Computed values

cubic perovskite KMgF3 / GGA-PBE / calculated band gap 6.96 eV
Tl6SeI4 (No. 128), on the r2SCAN+rVV10 structure / r²SCANh / calculated band gap 2.13 eV [measured: band gap 1.86 eV (single crystal, indirect)]
ilmenite-type CoTiO3, on the r2SCAN+U structure / G₀W₀@r²SCAN+U with spin-orbit coupling / calculated band gap 3.27 eV [measured: band gap 2.88 eV (powder, diffuse reflectance)]
OsO4 (No. 15) / LAK / calculated band gap 3.65 eV
vacancy-ordered double perovskite Cs2TeBr6 (No. 225) / HSE06, corrected for spin-orbit coupling / calculated band gap 2.68 eV [measured: optical gap 1.9 eV (powder, absorption edge)]
YVO4 (No. 141), on the r2SCAN structure / r²SCAN with spin-orbit coupling / calculated band gap 3.34 eV [measured: band gap 3.8 eV (zircon, single crystal, optical absorption and reflectance)]
CuSO4 (Pnma) / B3LYP / calculated band gap 3.61 eV
RuGa2 (No. 70) / r²SCAN+D3 / calculated band gap 0.27 eV [measured: band gap 0.42 eV (thermal gap)]
antifluorite Mg2Ge (No. 225), on the r2SCAN structure / DD-r²SCANH with spin-orbit coupling / calculated band gap 0.63 eV [measured: band gap 0.54 eV (polycrystal)]
pyrophanite (MnTiO3) (R-3) / vdW-DF3-opt2 / calculated band gap 1.19 eV
cubic BAs (No. 216) / HSEsol / calculated band gap 1.75 eV [measured: band gap 1.81 eV (cubic)]
zincblende BeS, on the r2SCAN structure / G₀W₀@r²SCAN / calculated band gap 4.88 eV [measured: band gap 5.5 eV]
AgPd(IO3)3 (No. 2), on the r2SCAN structure / LC-ωPBE / calculated band gap 8.89 eV
Cs2ZnGe3Te8 (No. 19) / vdW-DF3-opt2 / calculated band gap 0.34 eV [measured: band gap 1.07 eV (orthorhombic)]
SrMgSnSe4 (Fdd2), on the r2SCAN+rVV10 structure / r²SCANh / calculated band gap 2.97 eV [measured: SrMgSnSe4 (orthorhombic): band gap 1.8 eV]
PrAs (No. 225), on the r2SCAN+rVV10 structure / PBEsol-1/2 (remark: 4f levels left out) / calculated band gap 0.45 eV
γ-CuI (No. 216), on the r2SCAN+rVV10 structure / HISS / calculated band gap 3.23 eV [measured: band gap 3.1 eV (approximate value)]
CaAlSiN3 (No. 9), on the r2SCAN structure / HISS / calculated band gap 5.44 eV [measured: CaAlSiN3 (Cmc21): optical gap 5.3 eV (powder, absorption edge, approximate, diffuse reflection)]
defect chalcopyrite HgGa2Se4 / B3LYP / calculated band gap 1.92 eV [measured: band gap 1.95 eV (defect chalcopyrite, 298 K)]
Pb2V2O5(SeO3)2 (No. 2), on the r2SCAN structure / HSE / calculated band gap 3.66 eV [measured: Pb2V2O5(SeO3)2 (triclinic): band gap 2.39 eV]
rock-salt YbSe (Fm-3m) / PBE0 / calculated band gap 1.95 eV [measured: optical gap 1.5 eV (optical absorption)]
BaTiSi3O9 (P-6c2) / HSE / calculated band gap 5.08 eV
tetragonal SrWO4 / HSE06+D3 / calculated band gap 6.17 eV
CrS (C2/c) / RPBE / calculated band gap 0.00 eV
SmCrO3 (Pnma) / vdW-DF-cx (remark: 4f levels left out) / calculated band gap 1.42 eV
Tl4Ta2S11 (No. 2) / r²SCAN / calculated band gap 1.69 eV
Ba(IO3)2·H2O (No. 15) / revPBE+D3 / calculated band gap 3.68 eV
α-BiTaO4, on the r2SCAN structure / an optimally tuned hybrid with spin-orbit coupling / calculated band gap 4.58 eV [measured: BiTaO4 (phase not stated): band gap 2.7 eV]
β-MgMoO4 / PBE0 / calculated band gap 6.17 eV [measured: optical gap 4.97 eV (the energy at which the edge's Urbach tails converge, from 100 to 500 K, by optical absorption, on a single crystal)]
2H-WSe2 (No. 194), on the r2SCAN+rVV10 structure / an optimally tuned hybrid with spin-orbit coupling / calculated band gap 1.30 eV [measured: band gap 1.2 eV (indirect)]
CaZn2P2 (P-3m1), on the r2SCAN structure / HSE / calculated band gap 1.52 eV
AlSb (No. 216) / OFR2 / calculated band gap 1.34 eV [measured: band gap 1.63 eV (300 K, bulk)]